DFT results

| formula | symmetry | case | lab value | theory | volume [Å³/atom] |
|---|---|---|---|---|---|
| GaIrZrMg | P-3 | - | - | DFT-r2SCAN | 18.8 |
| K2Sb4S7 | R-3m | - | K2Sb4S7 (C2/c): volume = 27.20 Å³/atom (diffraction) | DFT-r2SCAN | 25.7 |
| TcMo4SiB2 | I4/mcm | - | - | DFT (LDA) | 12.0 |
| Bi2SnCuCo3Zr3 | P3m1 | - | - | r2SCAN+rVV10 | 17.9 |
| La6Ni6P16S | R3m | - | - | DFT-r2SCAN | 18.3 |
| NbKS2 | P6_3/mmc | - | volume = 19.65 Å³/atom (diffraction) | DFT-r2SCAN | 20.2 |
| AlAgO2 | P6_3/mmc | - | volume = 11.09 Å³/atom (diffraction) | DFT-r2SCAN | 11.0 |
| Mg3V2O9H2 | P-3m1 | - | - | r2SCAN+U | 13.5 |
| Dy6ReO12 | P21/c | - | - | DFT-PBEsol | 13.4 |
| Sr6NiIn2 | P-62m | - | - | DFT-r2SCAN | 37.3 |
| SrMnC2O6 | P-31c | - | - | r2SCAN+U | 12.2 |
| monoclinic MnSb2S4 | - | - | MnSb2S4 (Pnma): volume = 22.45 Å³/atom (diffraction) | r2SCAN+rVV10 | 23.5 |
| 1T-SiTe2 | - | - | - | optB86b-vdW | 27.6 |
| TaLi3Te4 | I-42m | - | - | DFT-r2SCAN | 32.3 |
| In4ScS7 | C2/m | - | - | r2SCAN+rVV10 | 22.3 |
| CsTlIn2Te4 | C2/c | - | - | r2SCAN+rVV10 | 40.9 |
| Al4Zn15O20 | I-4 | - | - | DFT-r2SCAN | 11.9 |
| CdHgBaSb2 | Pnma | - | - | HSE06+D3 | 29.6 |
| Y2Ba4NaB8O18Cl3 | P4_2nm | - | - | DFT-r2SCAN | 15.0 |
| YScTe2Se2 | P21/c | - | - | DFT-r2SCAN | 27.9 |
| VGe | Cmcm | NM calculation | - | DFT-r2SCAN | 16.1 |
| VTaC2 | R-3m | - | - | DFT-r2SCAN | 10.1 |
| Rb2I4O11 | P6_3 | - | - | HSEsol | 17.3 |
| Ga2BaSb2 | Pnma | - | - | HSE06+D3 | 29.8 |
| As4S3 | R3m | - | As4S3 (Pnma): volume = 26.28 Å³/atom (diffraction) | r2SCAN+rVV10 | 25.9 |
| Ti2PoO6 | C2/c | - | - | r2SCANh | 11.4 |
| Ca2TlSbO6 | P2_1/c | - | - | r2SCAN+rVV10 | 12.9 |
| Zn2CdHgS4 | I-42m | - | - | r2SCAN+rVV10 | 22.1 |
| MoZnGa3 | R-3m | - | - | DFT-r2SCAN | 20.1 |
| SrGe2As2 | P42mc | - | - | DFT-r2SCAN | 25.4 |
| Sb2SeS2 | R-3m | - | - | r2SCAN+rVV10 | 25.3 |
| BiS2 | C2/m | - | - | r2SCAN+rVV10 | 24.0 |